Compound	Space group	System	Method	Remark	Result	measured
trigonal Te	P3121	+2% biaxial strain in the (0001) plane	PBEsol+D3(BJ)	-	average volume per atom 31 Å3/atom	unstrained Te (P3121): volume = 33.99 Å³/atom (diffraction)
hexagonal IrCu	P6$_3$/mmc	-	SevenNet-l3i5 (machine-learned potential)	-	ΔH$_f$ 0.1 eV per atom	-
trigonal TaMoS$_2$Te$_2$	P3m1	-	LDA	-	density of states N(E) averaged over approximately E$_F$ ± 0.2 eV 0.583 states/eV per atom	-
monoclinic Cd$_4$HgS$_5$	Cm	-	Stillinger-Weber (force field)	-	average volume per atom 25 Å3/atom	-
monoclinic GeHf$_2$O$_6$	C2	-	PBEsol	doubtful: it includes the strain energy of another functional's geometry	ΔH$_f$ -2.6 eV per atom	-
cubic CaRuO$_3$	Pm-3m	lattice parameters set to SrRuO$_3$ values	rSCAN	-	density of states N(E) averaged over approximately E$_F$ ± 0.2 eV 0.225 states/eV per atom; spin polarization near the Fermi level -65.07 %; largest local magnetic moment (spin contribution) 1.527 Bohr magnetons	-
Li2CoGeO4	P2/m	-	PBE	doubtful: the gap is so narrow that the bands may be crossed or inverted	calculated E$_g$ 0.1 eV	-
cubic W$_6$FeNi	Pm-3	-	PBEsol	-	density of states N(E) averaged over approximately E$_F$ ± 0.2 eV 0.931 states/eV per atom; spin polarization near the Fermi level 7.19 %; largest local magnetic moment (spin contribution) 1.712 Bohr magnetons	-
hexagonal TaN	P6$_3$/mmc	-1.5% equibiaxial strain in (0001)	PBEsol	-	calculated E$_g$ 0.0 eV	unstrained TaN (ε, hexagonal B35): band gap = 0 eV (a metal, no gap)
trigonal PbCd$_2$Se$_3$	P-3m1	-	PET-MAD-S 1.6 (machine-learned potential)	-	average volume per atom 25 Å3/atom	-
orthorhombic SiSe2	Ibam	+0.5% biaxial strain in the (100) plane	r²SCAN+rVV10	-	CBM effective mass 0.68 m_e	-
cubic BaZrO$_3$	-	-	PBE	-	ΔH$_f$ -3.3 eV per atom	formation enthalpy = -1780 kJ/mol, or -3.689 eV/atom (298 K, Barin's thermochemical tables)
rhombohedral PbIn$_2$ZrO$_6$	R32	-	TPSS	-	harmonic mean of the directional hole effective masses 1.981 m_e	-
CsCl-type IrGa	Pm-3m	-	SevenNet-0 (machine-learned potential)	-	average volume per atom 14 Å3/atom	volume = 13.55 Å³/atom (diffraction)
rhombohedral SiGe$_5$N$_8$	R-3m	-	PBEsol	-	cell length a 5.779 Å; c lattice constant 14.13 Å; volumetric mass density 6.133 g/cm^3; average nearest-neighbor distance 1.913 Å; minimum first-shell coordination distance d$_{min}$ of Si 1.922 Å; distance from Si to its farthest first-shell neighbor 1.922 Å	-
hexagonal TiAl	P-6m2	-1% equibiaxial strain in (0001)	LAK	-	average volume per atom 17 Å3/atom	-